- Sr4TiCoO8 (Cmmm): r2SCAN+rVV10 largest spin moment on one atom 0.831 μB
- CsLiFeS2 (Cmme): WC largest spin moment on one atom 3.158 μB
- RuK2Cl4Br2(100) slab (I4/mmm), 10.4 Å thick film: r2SCAN+D3(BJ)-ATM largest spin moment on one atom 1.460 μB
- CuSrBa (P1), copper-site zinc (site 2 of 2), site fraction 1/12: DFT (PBEsol) largest spin moment on one atom 0.016 μB
- LiRuBi2O6 (R3): DFT-LDA (remark: not the ground state; doubtful: the moment doesn't fit the electron count, so bands are partly filled on this k-mesh) largest spin moment on one atom 1.090 μB
- MgCoO3 (R-3), (0001) surface, 9.0 Å film: DFT (PBEsol) largest spin moment on one atom 0.675 μB
- FeLiSi2O6 (C2/c): r2SCAN meta-GGA (remark: not the ground state) largest spin moment on one atom 4.051 μB
- MnLi2TeO6(100) slab (C2), 9.5 Å thick film: DFT (PBEsol) largest spin moment on one atom 2.456 μB
- USiSe (I4/mmm): HSE06 hybrid DFT largest spin moment on one atom 1.874 μB
- rubidium cobalt trichloride (P6_3/mmc): PBEsol+U largest spin moment on one atom 2.645 μB; vs observed: ordered moment = 3.19 μB (for Co, give or take 0.14, the moment's component along c, at 1.5 K, by neutron diffraction, on a powder)
- VNaCs2F6 (R-3m): r2SCAN meta-GGA largest spin moment on one atom 1.676 μB
- Ba3LaRuZnO8 (Amm2): HLE16 largest spin moment on one atom 2.076 μB
- MnKCsCl4Br2 (I-4m2): TM largest spin moment on one atom 2.885 μB
- CoMg2Br6 (P-31m), freestanding sheet, layer count 1: HSE06 hybrid DFT largest spin moment on one atom 2.661 μB
- H2FePO5 (C2/c): TASK (remark: not the ground state) largest spin moment on one atom 4.306 μB
- copper(II) hexafluorozirconate (C2/m): HSE06 hybrid DFT (remark: doubtful) largest spin moment on one atom 0.874 μB